First-principles data

When dhcp Al (P63/mmc) (+3% biaxial strain in the (0001) plane) is calculated with PET-OMat-S (machine-learned potential) (remark: without LO-TO splitting), the highest phonon wavenumber at q = 0 (without LO–TO splitting) is 309 cm-1.
When BaS (P63/mmc) (+1.6% uniaxial strain along [1-100]) is calculated with PET-OMat-S (machine-learned potential) (remark: without LO-TO splitting), the highest phonon wavenumber at q = 0 (without LO–TO splitting) is 223 cm-1. As measured, unstrained BaS (Fm-3m) has a highest zone-centre phonon of 150 cm⁻¹ (infrared reflection TO mode).
When 1:2 ordered perovskite barium magnesium niobate is calculated with r²SCAN (remark: without LO-TO splitting), the highest phonon wavenumber at q = 0 (without LO–TO splitting) is 786 cm-1. In the lab, it shows a highest zone-centre phonon of 789 cm⁻¹ (Raman spectroscopy).
When AlCu (P4/mmm, no. 123) is calculated with MACE-MPA-0 (machine-learned potential) (remark: without LO-TO splitting), the highest phonon wavenumber at q = 0 (without LO–TO splitting) is 241 cm-1.